Within PBEsol, Cr2OSe in R-3m is found to have a D_calc of 6.131 g cm⁻³, a mean nearest-neighbor separation of 2.320 Å, a unit-cell parameter a of 3.339 Å, a lattice constant c of 16.75 Å and a mean distance d_avg of the 3 nearest atoms from the Cr site of 2.253 Å.

Within SevenNet-l3i5+D3(BJ) (machine-learned potential), SbSc₃O₆ in No. 146 (remark: without LO-TO splitting) is found to have a highest Γ-point phonon frequency of 606 cm^-1.

Within vdW-DF-cx, Mo₂S₃Te in No. 44 (at 2 GPa) is found to have a calculated VBM–CBM gap of 0.35 eV.

Within LDA, CdMgSTe in No. 160 is found to have an average electron effective mass of 0.11 m0.

Within TPSS, MgMn₄S₆ in No. 148 is found to have a net magnetization of 0.17 μB per atom.

SnGeSi₂O₈ in No. 156 was studied in PBEsol, where its mean atomic volume equals 20.4 Å3/atom.

WCo2Al in Fm-3m (spins alternating (001) planes) was studied in PBE, where its calculated VBM–CBM gap equals 0.00 eV.

Within PBEsol, SrC₂ in No. 15 (on the lattice of CaC2) (remark: without LO-TO splitting) is found to have a highest Γ-point phonon frequency of 1927 cm^-1. When unstrained SrC2 (I4/mmm) is measured, the highest zone-centre phonon is 1850 cm⁻¹ (powder).

Within r2SCAN, Ge₂SSe₃ in No. 5 is found to have a mean atomic volume of 27.2 Å3/atom.

Ru₃Cu in No. 25 was studied in PET-OMat-S (machine-learned potential), where its heat of formation equals 0.23 eV atom⁻¹.

Within MS2, Pd2Ni2GeSi3 in Pm (remark: doubtful: it includes the strain energy of another functional's geometry) is found to have a heat of formation of -0.37 eV atom⁻¹.

Sc4BN5 in R-3m was studied in PBE, where its mean atomic volume equals 10.3 Å3/atom.

CoRu₃Ge₂Si₂ in No. 6 was studied in MACE-MPA-0 (machine-learned potential), where its isotropic shear modulus μ (Hill approximation) equals 97.35 GPa, its polycrystalline Young's modulus (Hill) equals 247.9 GPa, its Poisson's ratio (Hill) equals 0.273, its longitudinal acoustic velocity (polycrystalline average) equals 6.101 km/s, its vt (polycrystal) equals 3.408 km/s and its Debye temperature derived from elastic moduli equals 469.2 K.

Within vdW-DF-C09, rock-salt ZnO in No. 225 is found to have a heat of formation of -1.72 eV atom⁻¹. As measured, ZnO (hexagonal, P63mc) has a formation enthalpy of -350.5 kJ/mol (298 K).

Ca2SeTe in R-3m (-3% biaxial strain in the (10-10) plane) was studied in PBEsol, where its calculated direct gap Eg,dir equals 2.120 eV.

ZnGeSi2N4 in I-4 was studied in PET-OMat-S (machine-learned potential), where its minimum optical phonon frequency ω_min at the Γ point (imaginary modes negative) equals 153.6 cm^-1.